Computed values

At the DFT (PBEsol) level, the La-Bi compound LaBi2 (#64) shows a calculated energy gap of 0.0 eV.
According to PET-OMat-S+D3(BJ) (machine-learned potential), indium gallium aluminum arsenide (InGa2Al3As6) (#8) (-1% biaxial strain in the (001) plane) has a volume per atom of 23 Å^3/atom.
At the r2SCAN+rVV10 level, cobalt nickel silicide (CoNiSi4) (#166) (remark: doubtful: it includes the strain energy of another functional's geometry) shows a formation energy per atom of -0.4 eV atom⁻¹.
According to DFT (PBE), WO3 (Pm-3m) (-1.6% biaxial strain in the (111) plane) has an energy relative to the unstrained structure of 6.995 meV/atom and a mean biaxial stress (tension positive) of -4.798 GPa.
According to DFT (PBEsol), Ga2NP (#156) (+3% biaxial strain in the (0001) plane) has a lattice parameter along the a axis of 3.619 angstrom, a c of 17.07 angstrom, a ρ of 4.745 g cm⁻³, a mean nearest-neighbour distance of 2.100 angstrom, a shortest P–X distance (X in the first shell) of 2.273 angstrom and a longest P–X distance (X = first-shell neighbor) of 2.369 angstrom.
At the r2SCAN+rVV10 level, AlN (Pa-3) shows a calculated min. direct gap of 2.932 eV. Experimentally, AlN (F-43m) has a smallest direct gap of 5.93 eV (film, spectroscopic ellipsometry).
At the GFN1-xTB (tight binding) level, CuAu-ordered Ga2PAs (P-4m2) (+2% biaxial strain in the (100) plane, other dimensions held) shows an energy relative to the unstrained structure of 8.263 meV/atom and a mean biaxial stress (tension positive) of 2.732 GPa.
According to DFT (PBEsol), Sr2RuFeO6 (Fm-3m) (remark: doubtful) has a longitudinal wave velocity of the polycrystalline aggregate of 6.117 km s⁻¹, a polycrystalline transverse sound velocity of 3.580 km s⁻¹ and a Debye characteristic temperature from elastic data of 522.4 K.
According to MACE-MPA-0 (machine-learned potential), lanthanum lead tin oxide (La2PbSnO6) (#148) has a lowest Γ-point phonon frequency excluding acoustic modes (imaginary reported as negative) of 66.60 cm-1.
According to DFT (r2SCAN), NaHSeO4 (P21/c) has a calculated min. direct gap of 4.427 eV.
At the PET-MAD-S 1.6 (machine-learned potential) level, hafnium titanium boride (HfTiB2) (#26) (-1% uniaxial strain along [100]) shows a volume per atom of 12 Å^3/atom.
According to DFT (PBE), Ge2Bi2Te5 (#8) (remark: doubtful: the gap is so narrow that the bands may be inverted) has an electron effective mass of 0.10 mₑ.
According to WC, MgZn3S2Se2 (#156) (at 8 GPa) has a hole eff. mass (directional harmonic avg.) of 0.351 mₑ.
According to DFT (LDA), a two-dimensional structure of Hf2SSe3 has a calculated energy gap of 0.4 eV.
At the DFT (PBE) level, iron mercury silicide (Fe6HgSi4) (#166) shows a lattice parameter along the a axis of 4.977 angstrom and a c of 19.35 angstrom.
At the DFT (PBEsol) level, ZnHg4S5 (I-4m2) (remark: without LO-TO splitting) shows a highest optical phonon frequency at Γ of 281 cm-1.